Simulation summary

PET-OMat-S (machine-learned potential) predicts that a neutral In vacancy (site 3 of 3) in InAlN2 (No. 156) (pure-element reservoirs, 36-atom supercell) has a formation energy of 5.6 eV. rVV10 predicts that a (110) slab of δ-titanium mononitride (slab thickness = 6.0 Å) has a density of states within about 0.2 eV of the Fermi level of 0.579 states/eV per atom. DFT-PBE gives Ca at the Y position in EuY2Se4 (No. 122) (1 out of 8) a substitution energy of 0.1 eV. PET-OMat-S+D3(BJ) (machine-learned potential) gives PbSiN2 (P3m1) a volume of 15 Å³/atom. DFT-PBEsol predicts that a neutral He interstitial in TiNbAlC (P-6m2) (32-atom cell) has a density of states within about 0.4 eV of the Fermi level of 0.354 states/eV per atom. DFT-r2SCAN predicts that a (110) film of AlP (about 12 Å thick) has an ionization energy of 6.0 eV. EAM (force field) predicts that FeCoNiPt (No. 44) has a bulk modulus of 179 GPa. optB86b-vdW predicts that Hf at the Zr position in C15 ZrV2 (1 out of 8) has a substitution energy of -0.1 eV. PBE+D3(BJ) predicts that Ti at the Sb position (site 2 of 3) in BiSb3Te6 (No. 8) (1 out of 9) has a substitution energy of -0.9 eV. DFT (LDA) predicts that Sn at the In position in LiInOTe (No. 25) (1 out of 8) has a lattice constant a of 3.742 Å, a lattice constant b of 4.041 Å, a lattice constant c of 5.320 Å, a mean distance from the doped site to its 2 nearest neighbours of 2.246 Å and a change in volume per atom of 0.435 %. DFT-PBE gives a (10-10) slab of ZrN (zirconium mononitride) (No. 194) (slab thickness = 8.2 Å) a density of states within about 0.2 eV of the Fermi level of 0.361 states/eV per atom. PBE+D3(BJ) gives a (0001) slab of GaAlO3 (No. 148) (slab thickness = 8.8 Å) an ionization energy of 6.6 eV. r²SCAN+D3(BJ) predicts that a two-dimensional structure of 4H-tin(IV) selenide (No. 186) (2-layer) has an ionization energy of 6.2 eV. As measured, Cu2NiSn (alloy, Fm-3m) has a formation enthalpy of -0.1461 eV/atom (298 K, tin solution drop calorimetry). AM05 predicts that Cu2NiSn (P21/m) has a formation energy of 0.0 eV/atom. DFT (LDA) gives LiMg2Sn (No. 8) a lattice constant a of 10.88 Å, a lattice constant b of 3.329 Å, a lattice constant c of 5.138 Å, a density of 3.509 g/cm³, a mean distance to the nearest neighbour of 2.964 Å and a β of the conventional cell of 117.6 °. DFT-r2SCAN gives a neutral Cl vacancy in CaCl2 (Fm-3m) (24-atom cell) a net spin moment of the cell of 1 μB and a largest spin moment on one atom of 0.037 μB. DFT-PBE gives a neutral native Hf interstitial in t-hafnia (supercell size: 24 atoms, chemical potential limit: Hf-rich) (remark: doubtful) a formation energy of 5.0 eV. DFT-PBE predicts that a (101) slab of Ce2O2Te (cerium oxytelluride) (No. 139) (slab thickness = 3.9 Å) has a mean distance to the nearest neighbour of 2.397 Å, a distance between the film's outermost nuclei of 2.038 Å and a shortest distance between two atoms of 2.210 Å. PET-OMat-S (machine-learned potential) predicts that a sheet of Hf2Sn2Se5S3 has an energy of mixing from HfSnSe4 and HfSnS4 as such sheets of -3.021 meV/atom. DFT-PBEsol gives a neutral O vacancy (next to 1 Sc and 1 Ta) in Ba2ScTaO6 (P4/mmm) (30-atom cell) a mean outward shift of the defect site's first shell of neighbours of 0.053 Å and a largest shift of a host atom of 0.081 Å. DFT-PBEsol gives a (100) slab of ZrGeO4 (zirconium germanate) (No. 12) (slab thickness = 11.2 Å) an ionization energy of 6.8 eV. DFT (LDA) predicts that the (100) surface of KGaF4 (I-4m2) (14.9 Å film) (remark: doubtful: the result may owe much to the strain of another method's geometry) has a calculated smallest direct gap of 4.441 eV. DFT-PBEsol predicts that a (10-10) slab of 2H-silicon (6.6 Å layer with hydrogen surface passivation) has a distance between the film's outermost nuclei other than H of 4.367 Å and a shortest distance between two atoms other than H of 2.343 Å. PBE+D3(BJ) gives a two-dimensional structure of GaScO3 (No. 156) (1 layer thick) (remark: doubtful) an ionization energy of 5.9 eV.